DFT results

- Hg8Mg7CuO16 in No. 12: r2SCANh cell volume per atom 13.2 Å^3/atom
- Sc3P2Te in P63/mmc: DFT (r2SCAN) cell volume per atom 20.8 Å^3/atom
- YZr2N2 in Immm: DFT (r2SCAN) cell volume per atom 15.9 Å^3/atom
- IrBa3O5 in No. 123: DFT (r2SCAN) cell volume per atom 16.7 Å^3/atom
- V2TiO6 in No. 8: r2SCAN+U+rVV10 cell volume per atom 10.8 Å^3/atom
- NpTl2F6 in No. 15: DFT (r2SCAN) cell volume per atom 17.4 Å^3/atom
- stishovite (silica): DFT (r2SCAN) cell volume per atom 7.8 Å^3/atom [expt.: volume = 7.75 Å³/atom (diffraction)]
- Ga3Ta in No. 139: DFT (LDA) cell volume per atom 15.0 Å^3/atom [expt.: volume = 16.05 Å³/atom (diffraction)]